{"compound": "orthorhombic ordered Hf0.5Zr0.5O2", "space_group": "Cmmm", "method": "GW (G0W0 from PBE)", "calculated smallest direct gap [eV]": 5.261}
{"compound": "tetragonal TaNaO3", "method": "HSE06@PBE", "calculated band gap [eV]": 4.13, "experiment": "TaNaO3 (phase not stated): band gap 4.0 eV (powder, NiO-loaded photocatalyst)"}
{"compound": "trigonal ScGe2SbTe5", "space_group": "P3m1", "method": "DFT (LDA)", "mean electron effective mass [m_e]": 0.26}
{"compound": "W3ZrS4Se4", "space_group": "P-6m2", "system": "+2.4% biaxial strain in the (0001) plane", "method": "GFN1-xTB (tight binding)", "remark": "doubtful: it relaxed to a cell whose proportions differ from the given one's by over 8%", "energy relative to the unstrained cell [meV/atom]": 12.19, "mean in-plane stress, positive in tension [GPa]": 4.261}
{"compound": "LiSc", "space_group": "P4/mmm", "method": "r2SCAN+D3(BJ)", "remark": "doubtful: it relaxed to a cell whose proportions differ from the given one's by over 8%", "volume [Å³/atom]": 21.8}
{"compound": "monoclinic Ga2InP3", "space_group": "Cm", "system": "uniaxially strained by +2.25% along [100]", "method": "DFT-PBEsol", "hole mass (harmonic mean over directions) [m_e]": 0.224, "energy relative to the unstrained cell [meV/atom]": 3.682, "uniaxial stress, positive in tension [GPa]": 2.482}
{"compound": "infinite-layer FeSrO2", "method": "DFT-PBE", "density of states within about 0.2 eV of the Fermi level [states/eV per atom]": 0.502, "mean Fermi velocity [10⁵ m/s]": 3.198, "spin polarisation near the Fermi level [%]": -69.18, "largest spin moment on one atom [μB]": 2.879, "experiment": "ordered moment 3.6 μB (for Fe, 10 K, neutron powder diffraction)"}
{"compound": "rhombohedral ordered AlP0.5As0.5", "space_group": "R3m", "system": "under biaxial strain of +3% in the (0001) plane", "method": "DFT-PBEsol", "energy relative to the unstrained cell [meV/atom]": 19.68, "mean in-plane stress, positive in tension [GPa]": 4.703}
{"compound": "monoclinic Cu5In3O4", "space_group": "C2", "system": "under biaxial strain of +1.5% in the (100) plane", "method": "DFT-PBE", "longest distance from Cu to its first shell of neighbours [Å]": 1.864, "strain normal to the (100) plane [%]": -2.131}
{"compound": "orthorhombic ordered In0.2Ga0.6Al0.2Sb", "space_group": "Imm2", "method": "r2SCAN+D3(BJ)", "calculated band gap [eV]": 0.25}
{"compound": "tetragonal Bi4P", "space_group": "I4/mmm", "method": "DFT-r2SCAN", "remark": "doubtful: it includes the strain energy of another functional's geometry", "formation energy [eV/atom]": 0.35}
{"compound": "monoclinic ordered HgSe0.2Te0.8", "space_group": "Cm", "system": "under biaxial strain of +1% in the (001) plane", "method": "RPBE", "energy relative to the unstrained cell [meV/atom]": 1.041, "mean in-plane stress, positive in tension [GPa]": 0.447}
{"compound": "Al5P4As", "space_group": "I-4", "method": "DFT-PBEsol", "hole mass (harmonic mean over directions) [m_e]": 0.325, "shear modulus (Hill average) [GPa]": 44.44, "Young's modulus (Hill average) [GPa]": 113.3, "elastic constant C11 [GPa]": 133.8, "elastic constant C12 [GPa]": 53.83}
{"compound": "orthorhombic AlB6N7", "space_group": "Fmm2", "method": "PET-OMat-S+D3(BJ) (machine-learned potential)", "formation energy [eV/atom]": -1.20}
{"compound": "hcp Nb", "space_group": "P6_3/mmc", "method": "DFT-PBEsol", "density [g/cm³]": 8.579, "mean distance to the nearest neighbour [Å]": 2.833, "lattice constant a [Å]": 2.833, "lattice constant c [Å]": 5.176, "mean distance from the Nb site to its 12 nearest neighbours [Å]": 2.947, "experiment": "Nb (Im-3m): density 8.57 g/cm³ (at STP)"}
{"compound": "rhombohedral ordered WSe0.25S1.75", "space_group": "R3m", "system": "under biaxial strain of -0.5% in the (0001) plane", "method": "GFN1-xTB (tight binding)", "calculated smallest direct gap [eV]": 2.035}